Calculated properties

At the r2SCAN meta-GGA level, Gd1 H1 O1 S1 [P2_1/m] shows a bulk modulus B_0 of 70 GPa.
According to r2SCAN meta-GGA, Co3 Ni2 O8 [Imm2] has a bulk modulus B_0 of 178 GPa.
According to r2SCAN meta-GGA, Ca2 Fe2 O7 [Fd-3m] has a bulk modulus B_0 of 164 GPa.
According to r2SCAN+rVV10, Sc5 Sn3 [P6_3/mcm] has a bulk modulus B_0 of 80 GPa.
At the r2SCAN meta-GGA level, WNi2 [Immm] shows a bulk modulus B_0 of 277 GPa.
At the r2SCAN meta-GGA level, zirconium orthogermanate [I4_1/amd] shows a bulk modulus B_0 of 212 GPa. In experiments on ZrGeO4 (I41/a), the bulk modulus is 238 GPa (high-pressure angle-dispersive powder X-ray diffraction).
According to r2SCAN meta-GGA, Sc3MoN4 [I-43m] has a bulk modulus B_0 of 237 GPa.
At the r2SCAN meta-GGA level, ilmenite-type manganese metastannate shows a bulk modulus B_0 of 161 GPa. When MnSnO3 (perovskite, Pnma) is measured, the bulk modulus is 196 GPa (high-pressure phase, extrapolated to zero pressure, diamond-anvil powder XRD).
At the r2SCAN meta-GGA level, Ga2 Mg4 Y1 [P4_2/mnm] shows a bulk modulus B_0 of 54 GPa.
At the r2SCAN meta-GGA level, Ge2 N2 Sr3 [P2_1/m] shows a bulk modulus B_0 of 55 GPa.
According to r2SCAN meta-GGA, Ga2 Mg2 Se5 [P-3m1] has a bulk modulus B_0 of 29 GPa.
According to r2SCAN+rVV10, Sb4 Se8 Sn1 [F-43m] has a bulk modulus B_0 of 34 GPa.
At the DFT (PBEsol) level, Y2Ge [P-62m] shows a bulk modulus B_0 of 67 GPa.
According to r2SCAN+U, dinickel diphosphate [C2/m] has a bulk modulus B_0 of 150 GPa.
According to r2SCAN meta-GGA, Hf3 N1 Sn1 [Cmcm] has a bulk modulus B_0 of 155 GPa.
At the r2SCAN+rVV10 level, BaPd3Si [Imma] shows a bulk modulus B_0 of 99 GPa.